First-principles data

DFT-r2SCAN gives MoB<sub>2</sub>O<sub>6</sub> (P2/c) a mass density of 3.13 g cm⁻³, an energy relative to competing phases of 38 meV/atom and a cohesive energy of 6.19 eV per atom.
r2SCAN+rVV10 gives Y4PbSb3 (I4/mmm) a shear modulus of 31 GPa and an E of 80 GPa.
r2SCAN+rVV10 gives AgBeAlTe3 (Cc) a mean atomic volume of 27 Å^3/atom.
r2SCAN+rVV10 gives Sr<sub>8</sub>Bi<sub>3</sub>AsTe<sub>2</sub> (C2) a mean atomic volume of 35 Å^3/atom.
DFT-r2SCAN predicts that potassium hafnium niobium nitride (KHfNbN<sub>3</sub>) (P4/nmm) has a mass density of 6.63 g cm⁻³, an energy relative to competing phases of 122 meV/atom, a cohesive energy of 5.91 eV per atom and a DOS at the Fermi level of 0.45 per eV per atom.
DFT-r2SCAN predicts that strontium calcium cobalt silicide (SrCaCo<sub>2</sub>Si<sub>2</sub>) (Pmma) has an area-weighted mean surface energy from the Wulff construction of 0.70 J/m², a fraction of the Wulff shape covered by the predominant {hkl} family of 57 %, a flatness of the minimum-surface-energy crystal shape of 3.22, an elongation of the equilibrium morphology of 1.01, a Wadell sphericity of the Wulff polyhedron of 0.75 and a nanoparticle formation energy (size 5 nm) of -0.295 eV per atom.
DFT-r2SCAN predicts that Sc<sub>4</sub>AsSe<sub>3</sub>(100) (I4/mmm) has a molecular NH<sub>3</sub> adsorption energy (DFT, r2SCAN) of -0.94 eV.
DFT-r2SCAN gives CaMgS2 (R-3m) an ionisation energy of a hydrogen-like donor of 57.0 meV, an a<sub>B</sub>* of a hydrogen-like donor of 9.8 angstrom and a static permittivity ε<sub>s</sub> in the screened Coulomb potential of a point charge of 12.7.
DFT-r2SCAN predicts that the (111) surface plane of tungsten rhenium gallium carbide (W<sub>3</sub>ReGa<sub>2</sub>C) (Fd-3m) (slab: large) has a N adsorption energy (r2SCAN) of -1.67 eV, an O adsorption energy (r2SCAN) of -1.60 eV and a r²SCAN adsorption energy difference ΔE_N* − ΔE_O* of -0.08 eV.
DFT-PBEsol predicts that indium zirconium nitride (In<sub>5</sub>Zr<sub>8</sub>N<sub>11</sub>) (R-3m) has a mass density of 6.78 g cm⁻³, an energy relative to competing phases of 45 meV/atom and a DOS at the Fermi level of 0.20 per eV per atom.
DFT-r2SCAN predicts that NaCo₂ThN₂ (P4₂/nnm) has a formation enthalpy of -0.6 eV per atom.
DFT-r2SCAN gives the Ta-Nb-Ni compound Ta<sub>3</sub>NbNi<sub>2</sub> (Fmm2) an rms group velocity of electrons at the Fermi energy of 3.10 10⁵ m/s, an a-axis plasma energy ħω_p of 4.34 eV, an ω<sub>p</sub>,b of 3.69 eV and a c-axis plasma frequency of 3.49 eV.
DFT-r2SCAN gives barium ruthenium arsenide (BaRu<sub>2</sub>As<sub>2</sub>) (P4/nmm) a magnetic moment of 0.0 μB/atom.
DFT-HSE06 gives PbCdI₄ (Pnma) a theoretical E<sub>g</sub>^dir of 3.11 eV.
DFT-HSE06 predicts that Sn<sub>3</sub>GeSe<sub>4</sub> (Pm) has a theoretical E<sub>g</sub>^dir of 1.43 eV and a theoretical SOC-corrected band gap of 0.92 eV.
DFT-r2SCAN gives the (10-14) surface plane of Lu-Y-Bi compound LuYBi<sub>2</sub> (R-3m) (slab: large) a H adsorption energy (r2SCAN) of 0.84 eV, an E<sub>ads</sub> of CO (r2SCAN) of -0.80 eV and a r2SCAN adsorption energy of H relative to that of CO of 1.63 eV.
DFT-r2SCAN predicts that chalcopyrite CuGaTe2 (I-42d) has a r2SCAN high-frequency relative permittivity of 11.71. Experimentally, CuGaTe2 (I-42d) has an electronic permittivity of 8 (chalcopyrite, from refractive index squared).
r2SCAN+U gives Ni<sub>16</sub>CoSi<sub>7</sub>O<sub>32</sub> (Cm) a max. atomic moment of 1.81 μB, a volume magnetization μ<sub>0M</sub> of 0.00 T and a FM stabilisation energy against the most favourable competing order of -12 meV per magnetic atom.
G0W0 from r2SCAN (with r2SCAN's spin-orbit coupling added) predicts that Zn4GaAlAs2Se4 (P2) has a theoretical min. direct gap (G0W0, incl. SOC) of 2.17 eV and a theoretical energy of the minimum direct gap above E<sub>g</sub> in G₀W₀ with SO coupling of 0.00 eV.
DFT-r2SCAN predicts that La7O7(O3)(O2)3 (Cm) has a bulk elastic modulus of 91 GPa.
DFT-r2SCAN gives the (101) surface plane of lead platinum zirconium oxide (Pb<sub>16</sub>PtZr<sub>16</sub>O<sub>47</sub>) (P1) (remark: perhaps lowered by a distortion) a surface energy σ of 0.8 J/m².
r2SCAN+U gives pre-perovskite PbTiO3 (I4/m) a mean atomic volume of 15 Å^3/atom. In experiments on it, the volume is 14.65 Å³/atom (293 K, diffraction).
DFT-r2SCAN gives Bi<sub>12</sub>RhTa<sub>2</sub>ReO<sub>28</sub>(110) (P1) (remark: perhaps lowered by a distortion) a surface energy σ of 0.6 J/m².
r2SCANh gives TlLa7GaAl7O24 (R3) a theoretical SOC-corrected band gap of 2.81 eV, a mass density of 6.92 g cm⁻³ and an energy relative to competing phases of 33 meV/atom.